First-principles data

## HfTi3Au4 (Fmm2)
MACE-MPA-0 (machine-learned potential) results
volume: 17.7 Å³/atom

## GaInSb2Se2Te4 (#6)
rev-vdW-DF2 results
volume: 29.3 Å³/atom

## MgNi2P2 (#139)
MACE-MPA-0 (machine-learned potential) results
volume: 13.4 Å³/atom

## Nb2Te3Se3 (Pm)
r2SCAN+D3(BJ) results
volume: 24.3 Å³/atom

## N2NbTa (#44)
SevenNet-l3i5 (machine-learned potential) results
volume: 11.0 Å³/atom

## C2Nb3 (#12)
PBEsol results
volume: 12.7 Å³/atom

## Mg4TaNbO9 (P3c1)
PBEsol results
volume: 10.7 Å³/atom

## BrI3Mg4Se2 (#8)
PET-OMAD-S+D3(BJ) (machine-learned potential) results
volume: 25.2 Å³/atom

## YCo2Ga2 (I4/mmm)
MACE-MPA-0 (machine-learned potential) results
volume: 16.4 Å³/atom

## Ag4AlAu (#65)
r2SCAN+SOC results
volume: 16.8 Å³/atom

## Ag2Al2S2SeTe (#1)
rMS-RPBEl results
volume: 24.7 Å³/atom

## NiPd2Te2 (#72)
r2SCAN results
volume: 18.7 Å³/atom

## GeSi5 (#155)
HSE06 results
volume: 20.5 Å³/atom

## CdO3V (#2)
LDA+U results
volume: 13.0 Å³/atom
measured: CdO3V (Pnma): volume = 13.39 Å³/atom (diffraction)

## Pb3Se5Sn2 (#71)
PET-MAD-S 1.6 (machine-learned potential) results
volume: 28.8 Å³/atom

## BCo3 (#62)
PET-OMat-S (machine-learned potential) results
volume: 9.4 Å³/atom
measured: volume = 9.54 Å³/atom (diffraction)